DFT results

With HSE06+BSE, we obtain for Ruddlesden-Popper Sr₂SnO₄ (I4/mmm) (at 6 gigapascals) a n_BSE(589 nm) of 2.022.

Calculations on C8H8Br4 (P21/c) (+2.25% biaxial strain in the (001) plane, other dimensions held) with HSE06+D3 yield a calculated lowest direct band-gap energy E_dir of 4.591 eV, a harmonic average of the effective mass of holes over crystal directions of 1.776 mₑ, an elastic strain energy of 0.442 meV/atom and a mean in-plane stress σ_∥ (positive = tensile) of 0.340 GPa.

With DFT-PBEsol, we obtain for La₄BiS₇ (P4̄m2) an atomic volume of 23.1 A^3/atom.

With DFT (r2SCAN), we obtain for Ta₂Co (I4/mcm) an atomic volume of 15.3 A^3/atom. As measured, it has a volume of 15.49 Å³/atom (diffraction).

Calculations on ordered Ta₀.₁Nb₀.₉ (P4/mmm) with DFT (r2SCAN) yield a lattice parameter a of 3.301 Å, a unit-cell parameter c of 16.51 Å, a theoretical density of 9.388 g/cc and a mean nearest-neighbour (NN) spacing of 2.856 Å.

With DFT-PBEsol, we obtain for MgAc₂O₄ (I4/mmm) an atomic volume of 14.4 A^3/atom.

Calculations on Pt₅NiAu₄ (P4/mmm) with DFT (r2SCAN) (remark: doubtful) yield a 589 nm refractive index of 2.108 and a k (589 nm) of 4.163.

With DFT (r2SCAN), we obtain for V₄N₃ (R3̄m) (at the lattice parameters of Ti₄N₃) a density of states within about 0.2 eV of the Fermi energy of 0.710 states/eV per atom.

With rev-vdW-DF2, we obtain for PtNb₂S₆ (P1̄) (P1̄ configuration) (remark: doubtful: the cell's symmetry or starting geometry may have kept it from a lower structure) a configurational energy (C2/m ordering taken as zero) of -0.429 meV/atom.

Calculations on Ti₂W₂CoPt₃Si₈ (C2/m) (at 8 gigapascals) with GAM yield a density of states within about 0.4 eV of the Fermi energy of 0.440 states/eV per atom.

Calculations on AuAgCo₆In₄ (P3m1) with vdW-DF2 yield a density of states within about 0.4 eV of the Fermi energy of 1.133 states/eV per atom, a spin polarization P close to the Fermi level of -59.33 % and a maximum spin magnetic moment on a single atom of 1.647 Bohr magnetons.

With PET-MAD-S 1.6 (machine-learned potential), we obtain for AuAgCl₆ (P312) ((0001)-plane biaxial strain: +1.5%) an elastic strain energy of 1.610 meV/atom and a mean in-plane stress σ_∥ (positive = tensile) of 0.709 GPa.

Calculations on ZrNbInC (P3̄m1) with r²SCAN+SOC yield a density of states within about 0.2 eV of the Fermi energy of 0.308 states/eV per atom.

With r²SCAN+rVV10, we obtain for MoO₃ (Cmcm) ((100)-plane biaxial strain: +1.6%) an elastic strain energy of 3.439 meV/atom and a mean in-plane stress σ_∥ (positive = tensile) of 3.198 GPa.

With DFT (r2SCAN), we obtain for SnSi₃CGe₃ (P3m1) a density of states within about 0.2 eV of the Fermi energy of 0.035 states/eV per atom.

Calculations on VAsSiO (Pmma) with MS-B86bl yield a density of states within about 0.2 eV of the Fermi energy of 0.394 states/eV per atom, a spin polarization P close to the Fermi level of 1.03 % and a maximum spin magnetic moment on a single atom of 1.722 Bohr magnetons.

With r²SCAN+rVV10, we obtain for Ni₂Se (Cmcm) (+1% axial strain in the [001] direction) a density of states within about 0.2 eV of the Fermi energy of 1.044 states/eV per atom, an elastic strain energy of 0.439 meV/atom and a σ_uniaxial (tensile > 0) of 0.970 GPa.

Calculations on BaSrCa₂Se₈ (P422) with SevenNet-l3i5 (machine-learned potential) yield a compression modulus of 38 GPa.

With rev-vdW-DF2, we obtain for H₂Ca₂O₃ (P3̄m1) (+1.6% axial strain in the [112̄0] direction) an atomic volume of 12.1 A^3/atom.

With DFT-PBEsol, we obtain for CrRh₃ (Pm3̄m) a density of states within about 0.2 eV of the Fermi energy of 0.908 states/eV per atom, a mean Fermi speed of 4.959 10⁵ m/s, a spin polarization P close to the Fermi level of 39.12 % and a maximum spin magnetic moment on a single atom of 1.673 Bohr magnetons.

Calculations on Mn₄NiC₂As (P6̄m2) with r²SCAN+rVV10 yield an atomic volume of 11.0 A^3/atom.

With DFT-PBEsol, we obtain for Ag₈Pb (I4/mmm) a formation energy from the elements of 0.04 eV/atom.

With PET-OMat-S (machine-learned potential), we obtain for YZn₂Ga₂ (I4/mmm) a compression modulus of 74 GPa.

With DFT-PBEsol, we obtain for Rb₂NaCoH₆ (P3̄m1) (+1.2% shear, axes [0001] and [11̄00]) a strong-absorption onset (α = 10 μm⁻¹) of 3.802 eV, a reflectance R at λ = 589 nm of 11.01 %, a 589 nm refractive index of 1.991, a k (589 nm) of 0.052, a 193 nm refractive index of 1.326 and a k (193 nm) of 0.630.